- zircon-type ScPO₄ [I4₁/amd], (001) plane strained biaxially by +2%, remaining dimensions unchanged: PBE lowest optical phonon at the zone centre (negative if imaginary) 140.4 cm⁻¹, mean electronic relative permittivity 3.776, long-wavelength refractive index (mean over directions) 1.943, birefringence (extraordinary less ordinary index) 0.180
- AgInAsCl [P3m1], -1% biaxial strain in the (0001) plane: r2SCAN lowest optical phonon at the zone centre (negative if imaginary) 24.32 cm⁻¹
- Cd₃Y₂In₃ [P6̄m2]: PET-OMat-S (machine-learned potential) lowest optical phonon at the zone centre (negative if imaginary) -47.75 cm⁻¹
- GaNbCGe [R3m]: PET-OMAD-S (machine-learned potential) lowest optical phonon at the zone centre (negative if imaginary) 45.26 cm⁻¹
- CoAl₂ [P3̄m1]: EAM (force field) (remark: doubtful: it relaxed to a cell whose proportions differ from the given one's by over 8%) lowest optical phonon at the zone centre (negative if imaginary) 124.6 cm⁻¹
- Sc2NbVGa4Sb4 [C222]: PET-OMat-S (machine-learned potential) lowest optical phonon at the zone centre (negative if imaginary) -41.15 cm⁻¹
- ordered Sn₀.₂₅Si₀.₇₅ [R3m], uniaxial strain ε = -1.5% along [0001]: GFN1-xTB (tight binding) lowest optical phonon at the zone centre (negative if imaginary) 52.98 cm⁻¹
- Ni₄Ti₃Al [Im3̄m]: EAM (force field) lowest optical phonon at the zone centre (negative if imaginary) 23.46 cm⁻¹
- SnP [I4mm], -1% biaxial strain in the (001) plane: PET-MAD-S 1.6 (machine-learned potential) lowest optical phonon at the zone centre (negative if imaginary) 219.3 cm⁻¹
- TiNbSi2 [Pmm2]: PET-OMat-S (machine-learned potential) lowest optical phonon at the zone centre (negative if imaginary) 100.2 cm⁻¹
- Ba₃HfTiO₇ [I4mm]: MACE-MPA-0 (machine-learned potential) lowest optical phonon at the zone centre (negative if imaginary) -255.5 cm⁻¹
- Bi2O2Se [I4/mmm], -2.4% uniaxial strain along [001], other dimensions held: PBEsol lowest optical phonon at the zone centre (negative if imaginary) 64.93 cm⁻¹
- ReLi2Cl6 [R-3]: r2SCAN+rVV10 (remark: not the ground state) lowest optical phonon at the zone centre (negative if imaginary) 91.82 cm⁻¹
- AuScAg₂ [Fm3̄m], cell parameters taken from AuScZn₂: PET-MAD-S 1.6 (machine-learned potential) lowest optical phonon at the zone centre (negative if imaginary) 144.5 cm⁻¹
- ordered K₁.₅Na₀.₅SO₄ [P3̄m1]: PBEsol lowest optical phonon at the zone centre (negative if imaginary) 36.14 cm⁻¹, mean electronic relative permittivity 2.371, long-wavelength refractive index (mean over directions) 1.540, birefringence (extraordinary less ordinary index) 0.014; vs experiment: refractive index 1.499 (powder, at 589 nm, along c, grain immersion), size of the birefringence 0.006 (glaserite)
- SrPbCrNbO₆ [F4̄3m]: MACE-MPA-0 (machine-learned potential) lowest optical phonon at the zone centre (negative if imaginary) -122.0 cm⁻¹
- Li2Na3Ag3Se4 [Cm]: MACE-MPA-0 (machine-learned potential) lowest optical phonon at the zone centre (negative if imaginary) 26.51 cm⁻¹
- Au4Cl3Br [P4/mmm]: SevenNet-0 (machine-learned potential) lowest optical phonon at the zone centre (negative if imaginary) -125.0 cm⁻¹
- ordered CuIn₀.₅Al₀.₅O₂ [C2/m]: PBE lowest optical phonon at the zone centre (negative if imaginary) 104.2 cm⁻¹
- InGa₂Al₃Sb₆ [P31m]: PBE lowest optical phonon at the zone centre (negative if imaginary) 40.53 cm⁻¹
- ordered In₀.₂₅Ga₀.₅Sc₀.₂₅N [P3m1], uniaxial strain ε = -0.5% along [0001]: PBEsol lowest optical phonon at the zone centre (negative if imaginary) 76.41 cm⁻¹
- ordered Mg₂Sn₀.₅Si₀.₅O₄ [F4̄3m]: PBE lowest optical phonon at the zone centre (negative if imaginary) 160.6 cm⁻¹, mean electronic relative permittivity 3.385, long-wavelength refractive index (mean over directions) 1.840, birefringence (extraordinary less ordinary index) 0.000
- ZrAl [P4/mmm]: PET-MAD-S 1.6 (machine-learned potential) lowest optical phonon at the zone centre (negative if imaginary) 257.0 cm⁻¹
- NbVSe₅ [Pmn2₁]: PET-OMAD-S (machine-learned potential) (remark: doubtful: it relaxed to a cell whose proportions differ from the given one's by over 8%) lowest optical phonon at the zone centre (negative if imaginary) 22.39 cm⁻¹
- purple plague (AuAl₂), uniaxial strain ε = -0.8% along [001]: PBE lowest optical phonon at the zone centre (negative if imaginary) 218.6 cm⁻¹
- ordered ZnSe₀.₅Te₀.₅ [R3m], +1% (0001) biaxial strain: PET-OMat-S (machine-learned potential) lowest optical phonon at the zone centre (negative if imaginary) 42.88 cm⁻¹
- BiSbSe₂Te [R3m]: PBEsol+D3 lowest optical phonon at the zone centre (negative if imaginary) 59.03 cm⁻¹
- ordered Sc₀.₅Al₀.₅N [P4/mmm], (100) plane strained biaxially by +2.4%, remaining dimensions unchanged: PBEsol lowest optical phonon at the zone centre (negative if imaginary) -67.58 cm⁻¹
- rock-salt HfN [Fm-3m], +1.2% biaxial strain in the (001) plane: PBEsol lowest optical phonon at the zone centre (negative if imaginary) 475.6 cm⁻¹
- SnSi₅ [Imm2], -3% (001) biaxial strain: vdW-DF-cx lowest optical phonon at the zone centre (negative if imaginary) 72.35 cm⁻¹
- CuPt-ordered InP₀.₅As₀.₅: r2SCAN lowest optical phonon at the zone centre (negative if imaginary) 49.33 cm⁻¹
- Hg2SSe [P3m1]: WC lowest optical phonon at the zone centre (negative if imaginary) 21.57 cm⁻¹